With SevenNet-0 (machine-learned potential), we obtain for ZrO2(100) (Pca21, No. 29) (7.9 Å thin film) a surface energy γ of 1.0 J/m^2. When ZrO2 (amorphous) is measured, the mean surface energy is 0.7 J/m² (surface enthalpy, derived from calorimetric data).

Calculations on a sheet of Ga6Te2Se3S with DFT (PBEsol) yield an electron affinity of 4.1 eV.

With vdW-DF-cx, we obtain for NbWSi4 (Cmmm) (remark: doubtful: it includes the strain energy of another functional's geometry) a formation energy from the elements of -0.5 eV atom⁻¹.

With r2SCAN+SOC, we obtain for a neutral Hg-on-Pb antisite defect in PbHgTi4C2 (P-6m2, No. 187) (supercell size: 32 atoms) a density of states within about 0.4 eV of the Fermi energy of 0.446 states/eV per atom.

With PBE0@PBE, we obtain for a neutral O vacancy (site 3 of 3) in SiO2 (I-4m2, No. 119) (supercell size: 30 atoms) a calculated widest band gap in the vicinity of the Fermi level of 7.049 eV and a calculated energy separation between the highest filled and lowest empty states of 7.049 eV. As measured, undoped SiO2 (amorphous, fused silica) has a band gap of 8.7 eV.

With DFT (PBEsol), we obtain for the (001) surface of LuN (Fm-3m) (14.1 Å film) an average nearest-neighbour interatomic distance of 2.294 Å, a z_max − z_min of the slab's atomic positions of 11.62 Å and a shortest interatomic contact of 2.266 Å.

Calculations on Zn3MgO4 (Pm-3m, No. 221) with SevenNet-l3i5+D3(BJ) (machine-learned potential) yield an excess enthalpy over a mechanical mixture of Fm-3m MgO and Fm-3m ZnO of 0.725 meV per atom.

Calculations on KPb2 (Fd-3m) with PET-OMat-S (machine-learned potential) yield a B_0 of 21 GPa.

With SevenNet-l3i5 (machine-learned potential), we obtain for Fe2CoPd (P4/mmm) (remark: doubtful: it relaxed to a cell whose proportions differ from the given one's by over 8%) a B_0 of 148 GPa.

Calculations on a neutral Hf-on-Ti antisite defect in TiHfO4 (P21, No. 4) (supercell size: 24 atoms) with DFT (PBEsol) yield an average outward displacement of the defect's nearest neighbors of 0.060 Å and a displacement d_max of the most displaced host atom of 0.104 Å.

Calculations on Ga2Al3P2As3 (Imm2) with PET-OMat-S+D3(BJ) (machine-learned potential) yield an atomic volume of 22 Å³ per atom.

With HSE06@PBE, we obtain for AgNaClBr(11-20) (R3m, No. 160) (8.1 Å thin film) an E_vac − E_VBM of 6.6 eV.

With DFT (PBEsol), we obtain for a sheet of BiSbI6 a maximum zone-centre vibrational frequency of the computational cell of 166.8 cm-1.

Calculations on Ni-site Cu in half-Heusler MnNiSb (F-43m, No. 216) (doped with 25% copper) with PW91 yield a density of states within about 0.4 eV of the Fermi energy of 0.268 states/eV per atom, a total spin magnetic moment of the cell of 17 μ_B and a largest on-site spin moment of 4.019 μ_B.

Calculations on In2O3 (Pbcn, No. 60) with r2SCAN+D3(BJ)-ATM yield an atomic volume of 12 Å³ per atom. Experiment gives In2O3 (R-3c) a volume of 12.61 Å³/atom (diffraction).

With RPBE+D3, we obtain for Hg4Se3S (P-43m, No. 215) an excess enthalpy over a mechanical mixture of F-43m HgS and F-43m HgSe of 3.164 meV per atom.